formula, symmetry, system, expt., theory, mean atomic volume [Å³/atom]
silver indium ditelluride (AgInTe2), "I-42d, no. 122", (100)-plane biaxial strain: -0.8%, unstrained AgInTe2 (I-42d): volume 33.02 Å³/atom (diffraction), DFT-r2SCAN, 33.9
Cr-Ni compound CrNi, "P4/mmm, no. 123", -, -, DFT (LDA), 10.4
CaSc2AlO (calcium scandium aluminum oxide), "P4/mmm, no. 123", -, -, DFT-HSE06, 18.3
wurtzite Si0.5Ge0.5, "P6_3mc, no. 186", at a pressure of 2 GPa, -, DFT-r2SCAN, 20.8
Ga3AlAs4, Amm2, -, -, SOGGA11, 22.8
ordered Ge0.25Si0.75, "Pmma, no. 51", +2% axial strain in the [100] direction, -, DFT-r2SCAN, 21.0
ordered In0.2Al0.8As0.8Sb0.2, "I-4m2, no. 119", -, -, DFT-PBEsol, 25.0
B2 LuZn, Pm-3m, -, volume 21.27 Å³/atom (diffraction), r2SCAN+SOC, 20.8
ordered Sn0.5Ge0.5, "Pmma, no. 51", -, -, WC, 29.3
MgY3N (magnesium yttrium nitride), "Pm-3m, no. 221", -, -, DFT-HSE06, 23.2
InAlPAs, Pmm2, -0.75% uniaxial strain along [001], -, GFN1-xTB (tight binding), 24.1
ordered Hf0.5Zr0.5TaGe, "I4mm, no. 107", -, -, r2SCAN+SOC, 18.4